compound & symmetry & functional & remark & result & experimental value \\
\hline
orthorhombic Zn$_{2}$GeO$_{4}$ & Cmmm & DFT (PBEsol) & - & V/N 10 Å³ per atom & Zn2GeO4 (R-3): volume 13.41 Å³/atom (diffraction) \\
tetragonal Ag$_{2}$AsPN$_{4}$ & I-4 & hybrid DFT (HSE06) & - & calculated electronic band gap 2.7 eV & - \\
hexagonal TiC & P6/mmm & DFT (PBEsol) & - & ρ × λ parallel to the c axis 11.99 10⁻¹⁶ Ω m² & - \\
monoclinic LiCu$_{2}$VS$_{3}$Se & Cm & DFT (r2SCAN) & doubtful & effective mass of electrons 2.91 m_e & - \\
rhombohedral LiNa$_{2}$BiCl$_{6}$ & R3 & SevenNet-0+D3(BJ) (machine-learned potential) & without LO-TO splitting & maximum zone-center phonon frequency (no LO-TO splitting) 255 cm^-1 & - \\
cubic V$_{3}$Ru & Pm-3n & PET-OMAD-S (machine-learned potential) & without LO-TO splitting & maximum zone-center phonon frequency (no LO-TO splitting) 331 cm^-1 & - \\
hexagonal V$_{2}$NAs & P6$_{3}$/mmc & PBEsol+DMFT & - & calculated electronic band gap 0.0 eV & - \\
tetragonal CaLaS$_{2}$ & P4/mmm & DFT (PBEsol) & - & C$_{13}$ 22.93 GPa; C$_{33}$ 177.6 GPa; C$_{44}$ 29.10 GPa; orientationally averaged unscreened plasma frequency 4.479 eV; ab-plane unscreened plasma frequency 4.572 eV; Drude plasma frequency for light polarized along c 4.288 eV & - \\